Calculated properties

Crystal & Space group & System & Functional & Remark & Result & observed \\
\hline
wurtzite MgS & P63mc & - & LAK & - & volume 23 Å³ per atom & MgS (Fm-3m): volume 17.61 Å³/atom (diffraction) \\
In$_4$P$_3$As & R-3m, no. 166 & -0.8% equibiaxial strain in (10-10) & PBE & - & density of states within about 0.2 eV of the Fermi level 0.528 states/eV per atom; energy relative to the unstrained cell 1.012 meV/atom; mean in-plane stress, positive in tension -0.911 GPa & - \\
vacancy-ordered double perovskite cesium tellurium chloride & - & - & r²SCAN & without LO-TO splitting & highest zone-center phonon frequency 280 cm⁻¹ & highest zone-centre phonon 289 cm⁻¹ (single crystal, Raman) \\
YErV2O8 & I-4 & - & MACE-MPA-0+D3(BJ) (machine-learned potential) & - & shear modulus (Hill average) 58.32 GPa; Young's modulus (Hill average) 154.4 GPa; elastic constant C11 248.2 GPa; elastic constant C12 116.5 GPa; elastic constant C13 97.46 GPa; elastic constant C33 204.3 GPa & - \\
antifluorite diiridium phosphide & - & - & MACE-MPA-0 (machine-learned potential) & - & longitudinal speed of sound in a polycrystal 5.230 km/s; transverse speed of sound in a polycrystal 2.706 km/s; elastic Debye temperature 372.1 K & - \\
HZO & Pmmn, no. 59 & - & revTPSS & - & mean electron effective mass 0.90 electron masses & - \\
BiSbI$_6$ & - & 2D slab & r²SCAN & - & lowest optical phonon at the zone centre (negative if imaginary) 30.25 cm⁻¹ & - \\
antiperovskite Sr3SnO & Pm-3m & - & r²SCAN & - & bulk modulus 49 GPa & - \\
Al3NAsSb & P3m1 & - & PBEsol & without LO-TO splitting & highest zone-center phonon frequency 655 cm⁻¹ & - \\
HfTa3Si4 & Pm & - & rev-vdW-DF2 & - & volume 16 Å³ per atom & - \\
SnGeSe$_2$ & Pmc2$_1$, no. 26 & +1% equibiaxial strain in (001) & rev-vdW-DF2 & - & computed band gap 0.7 eV & - \\
ScTaNb2Mn2 & Imm2 & at 10 GPa & revPBE & - & density of states within about 0.2 eV of the Fermi level 0.713 states/eV per atom & - \\
Ge3SiO8 & P2/m & -1% biaxial strain in the (100) plane & r²SCAN & - & volume 9 Å³ per atom & - \\
Sr2CdGaBi4 & I-4m2 & - & PBEsol & - & computed band gap 0.0 eV & - \\
pyrochlore cadmium pyrotantalate & - & - & PBE & - & density 7.985 g/cm³; mean distance to the nearest neighbour 2.065 Å; lattice constant a 10.52 Å; mean distance from the Cd site to its 2 nearest neighbours 2.276 Å & a = 10.376 Å (cubic, romeite type) \\
wurtzite magnesium oxide & - & - & GW (G0W0@PBEsol) & - & computed band gap 5.7 eV & MgO (Fm-3m): band gap 7.83 eV \\
LiPdCd2 & Fm-3m & at 5 GPa & SCAN & - & volume 16 Å³ per atom & - \\
NbMoS$_4$ & P-6m2, no. 187 & uniaxial [1-100] strain of -1% & LDA & - & density of states within about 0.2 eV of the Fermi level 0.421 states/eV per atom & - \\
FeNiP & Pm, no. 6 & +2% equibiaxial strain in (010) & PBE & - & lattice constant a 5.916 Å; lattice constant b 3.312 Å; lattice constant c 5.948 Å; density 7.167 g/cm³; mean distance to the nearest neighbour 2.258 Å; shortest distance from Fe to its first shell of neighbours 2.181 Å & - \\
LaY$_2$AlO$_6$ & Cm, no. 8 & - & PBE & - & formation energy -3.2 eV per atom & - \\
CaMgF$_4$ & Cmmm, no. 65 & uniaxial [100] strain of +1.2% & TPSS & - & computed band gap 7.2 eV & - \\
CdSnCl$_4$ & C2/m, no. 12 & - & rev-vdW-DF2 & - & volume 27 Å³ per atom & - \\
Si$_6$CGe$_5$ & P3m1, no. 156 & -1.5% equibiaxial strain in (0001) & PBEsol & - & lattice constant a 3.748 Å; lattice constant c 18.84 Å; density 3.938 g/cm³; mean distance to the nearest neighbour 2.258 Å; shortest distance from Si to its first shell of neighbours 1.900 Å; longest distance from Si to its first shell of neighbours 2.393 Å & - \\
ScSbSe2Te & R3m & - & PBE+D3(BJ) & - & bulk modulus 41 GPa & - \\
InFeO$_3$ & R3c, no. 161 & FM & WC & doubtful: it includes the strain energy of another functional's geometry & formation energy -1.3 eV per atom & - \\
Cd2SnO4 & Pbam & - & PBE & - & shear modulus (Hill average) 43.13 GPa; Young's modulus (Hill average) 116.7 GPa; Poisson's ratio (Hill average) 0.353; longitudinal speed of sound in a polycrystal 5.109 km/s; transverse speed of sound in a polycrystal 2.437 km/s & - \\
Cd$_3$SSe$_2$ & P3m1, no. 156 & - & HSE06@PBE & - & computed smallest direct gap 1.339 eV & - \\
tetragonal zirconia & - & - & LDA & - & static dielectric constant 40 & static permittivity 26 (tetragonal, ceramic, 298 K, at 100 kHz) \\
KPb$_2$ & Fd-3m, no. 227 & - & SevenNet-0 (machine-learned potential) & - & bulk modulus 21 GPa & - \\
W$_3$MoO$_{12}$ & P4mm, no. 99 & - & PBEsol & - & volume 14 Å³ per atom & - \\
TaSi$_4$C$_3$Ge$_2$ & R3m, no. 160 & - & rev-vdW-DF2 & - & density 5.643 g/cm³; mean distance to the nearest neighbour 2.098 Å; lattice constant a 3.040 Å; lattice constant c 52.35 Å; mean distance from the Ta site to its first shell of neighbours 2.109 Å & - \\
Ce2BiAlO6 & P4/mmm & - & PBEsol & doubtful & density of states within about 0.2 eV of the Fermi level 2.184 states/eV per atom & - \\